## tetragonal MgAg$_{2}$SiTe$_{4}$ (I-42m), (100) facet, film 9.4 angstroms in thickness
TASK results
remark: doubtful: the cells may differ in a second way, such as a distortion that only some of them made, so their differences needn't come from the stated change
electron affinity: 3.99 eV

## monoclinic potassium lithium thorium sulfide (K$_{2}$Li$_{2}$ThS$_{4}$) (C2/m), (010) facet, film 4.1 angstroms in thickness
HISS results
electron affinity: 1.68 eV

## antifluorite K$_{2}$Po, (111) facet, film 14.3 angstroms in thickness
r2SCAN+D4 results
electron affinity: 1.55 eV

## monoclinic tin selenide (SnSe) (P2$_{1}$/m), freestanding sheet, layer count 1
rVV10 results
remark: doubtful: the cells may differ in a second way, such as a distortion that only some of them made, so their differences needn't come from the stated change
electron affinity: 3.61 eV
measured: SnSe (orthorhombic (GeS-type, Pnma)): electron affinity = 4.03 eV ((100) face, photoemission plus optical absorption)

## orthorhombic GaAlAsSb (Pmc2$_{1}$), (110) facet, film 14.4 angstroms in thickness
HSE06 results
electron affinity: 3.77 eV

## CaH2PbO2Br2 (Cm), (010) surface, 5.8 Å film
r2SCAN results
electron affinity: 3.03 eV

## K2Na2HgAs2 (R-3m), (11-20) surface, 13.3 Å film
HISS results
electron affinity: 2.36 eV

## rhombohedral copper bismuth sulfide (CuBiS$_{2}$) (R-3m), (11-20) facet, film 8.3 angstroms in thickness
HSE06 results
electron affinity: 3.22 eV

## Cs2BaI4 (C2/m), (010) surface, 12.7 Å film
r2SCAN results
electron affinity: 2.00 eV

## trigonal magnesium iodide (MgI$_{2}$) (P3m1), freestanding sheet, layer count 1
optB86b-vdW results
electron affinity: 2.85 eV

## monoclinic lead sulfide (PbS) (P2$_{1}$/m), (010) facet, film 8.0 angstroms in thickness
HSE06 results
electron affinity: 3.29 eV
measured: PbS (Fm-3m): electron affinity = 4.6 eV (300 K)

## cesium rubidium iodide (Cs$_{3}$Rb$_{2}$I$_{5}$), slab model of the (100) surface, around 8 Å thick, {211} surface in the parent cubic setting
sX-LDA results
electron affinity: 2.10 eV

## YAuO2 (P63/mmc), (10-10) surface, 12.2 Å film
r2SCAN results
electron affinity: 2.62 eV

## tetragonal barium yttrium tantalum oxide (Ba$_{2}$YTaO$_{6}$) (I4/m), (100) facet, film 8.9 angstroms in thickness
r2SCAN+D3(BJ)-ATM results
electron affinity: 1.85 eV

## ZrSSe (Pmn21), sheet, 2 layers
HSE06+D3 results
electron affinity: 5.04 eV

## MgLa2MnO6 (R-3), (11-20) surface, 8.2 Å film
HISS results
electron affinity: 3.81 eV

## tetragonal Cu$_{2}$CdSiS$_{4}$ (I-42m), (100) facet, film 8.1 angstroms in thickness
PBEsol results
electron affinity: 5.18 eV

## monoclinic aluminum oxide (Al$_{2}$O$_{3}$) (C2/c), (010) facet, film 11.5 angstroms in thickness
r2SCAN+D3(BJ)-ATM results
electron affinity: 3.07 eV
measured: Al2O3 (phase not stated): electron affinity = 1.92 eV

## orthorhombic lithium magnesium indium oxide (LiMgInO$_{3}$) (Imm2), (010) facet, film 8.6 angstroms in thickness
HSEsol results
electron affinity: 2.62 eV

## cubic lithium calcium cobalt hydride (LiCaCoH$_{6}$) (F-43m), (110) facet, film 4.7 angstroms in thickness
TASK results
electron affinity: 1.62 eV

## rhombohedral Cd$_{5}$STe$_{4}$ (R3m), (11-20) facet, film 6.8 angstroms in thickness
PBEsol results
electron affinity: 3.87 eV

## tetragonal mercury zinc selenide (Hg$_{3}$ZnSe$_{4}$) (I-42m), (100) facet, film 15.0 angstroms in thickness
HSE06 results
electron affinity: 5.49 eV

## trigonal CaMg$_{2}$PBi (P3m1), (11-20) facet, film 8.9 angstroms in thickness
optPBE-vdW results
electron affinity: 3.55 eV

## tetragonal barium magnesium fluoride (Ba$_{2}$MgF$_{6}$) (I4/mmm), (100) facet, film 4.0 angstroms in thickness
r2SCAN results
electron affinity: 1.07 eV

## CaAl2O4 (P21/m), (010) surface, 7.5 Å film
LDA results
electron affinity: 1.45 eV

## tetragonal silver mercury aluminum selenide (AgHg$_{2}$AlSe$_{4}$) (I-42m), (100) facet, film 9.0 angstroms in thickness
HSE06 results
electron affinity: 4.43 eV

## KTlCl4 (I41/a), (101) surface, 12.6 Å film
r2SCAN results
electron affinity: 4.36 eV

## WSb2S (C2/m), (110) surface, 6.3 Å film
r2SCAN+SOC results
electron affinity: 4.54 eV

## BeZn2S3 (Imm2), (010) surface, 16.5 Å film
PBEsol results
electron affinity: 3.26 eV

## PdSeO3, sheet
r2SCAN results
electron affinity: 4.35 eV

## orthorhombic thallium titanium oxide (Tl$_{2}$TiO$_{3}$) (Pnma), (100) facet, film 12.6 angstroms in thickness
N12-SX results
electron affinity: 2.12 eV

## orthorhombic magnesium lanthanum oxide (MgLa$_{2}$O$_{4}$) (Cmce), (110) facet, film 10.0 angstroms in thickness
r2SCAN results
electron affinity: 1.26 eV